Simulation summary

Formula	Symmetry	Case	Method	Remark	Result	expt.
C2Hf3N2Zr	Pm, no. 6	-	DFT-PBEsol	-	shortest distance from N to its first shell of neighbours 2.268 Å; longest distance from N to its first shell of neighbours 2.312 Å	-
rock-salt gallium nitride	Fm-3m, no. 225	-	SCAN	-	volume 9.4 Å³/atom	GaN (P63mc): volume = 11.52 Å³/atom (diffraction)
Al2As3Ga3Sb2	R3m, no. 160	-	DFT-PBEsol	-	lattice constant a 4.144 Å; lattice constant c 50.88 Å; density 4.814 g/cm³; mean distance to the nearest neighbour 2.496 Å	-
Sr2HfTiO6	Fm-3m	+2% biaxial strain in the (001) plane	PET-OMAD-S (machine-learned potential)	-	energy relative to the unstrained cell 11.18 meV/atom; mean in-plane stress, positive in tension 6.765 GPa	-
rutile hafnium oxide	P4_2/mnm, no. 136	-	DFT-r2SCAN	-	volume 12.4 Å³/atom	HfO2 (P21/c): volume = 11.53 Å³/atom (diffraction)
HfNi4Si4Zr	Cmmm, no. 65	under uniaxial strain of +0.5% in the [010] direction	rSCAN	-	density of states within about 0.2 eV of the Fermi level 0.508 states/eV per atom	-
YAl3InN5	Imm2	-	DFT-PBEsol	-	calculated band gap 1.40 eV	-
Bi2NbTa	Imm2, no. 44	-	DFT-PBEsol	-	bulk modulus 125 GPa	-
Al10CoMo	R-3, no. 148	-	DFT-PBEsol	-	lattice constant a 4.882 Å; lattice constant c 25.91 Å; density 3.955 g/cm³; mean distance to the nearest neighbour 2.665 Å	-
GaInO3	R-3c, no. 167	-	DFT-r2SCAN	-	mean electron mass 0.21 m_e	-
Re2SSe3	P3m1, no. 156	lattice fixed to that of W2SSe3	DFT-r2SCAN	-	density of states within about 0.2 eV of the Fermi level 0.809 states/eV per atom	-
SnGe6C	P3m1	+1% uniaxial strain along [0001]	DFT (LDA)	-	volume 20.2 Å³/atom	-
B2 AlRu	Pm-3m, no. 221	-	PET-OMat-S (machine-learned potential)	-	volume 13.6 Å³/atom	volume = 13.39 Å³/atom (diffraction)
In4NSb3	P-43m, no. 215	-	LAK	-	density of states within about 0.2 eV of the Fermi level 0.281 states/eV per atom	-
α-Zr	P63/mmc	-	ADP (force field)	-	shear modulus (Hill average) 13.49 GPa; Young's modulus (Hill average) 38.72 GPa; elastic constant C11 152.2 GPa; elastic constant C12 131.1 GPa; elastic constant C13 64.62 GPa; elastic constant C33 112.0 GPa	shear modulus = 36.4 GPa (single crystal, Hill average of measured single-crystal constants), Young's modulus = 94.5 GPa, C11 = 143.4 GPa (hcp, single crystal, 298 K), C12 = 72.8 GPa (hcp, single crystal, 298 K), C13 = 65 GPa, C33 = 164.8 GPa (hcp, single crystal, 298 K)
NbO4V	Cmmm, no. 65	-	rSCAN	not the ground state	net moment 0.00 μB/atom	-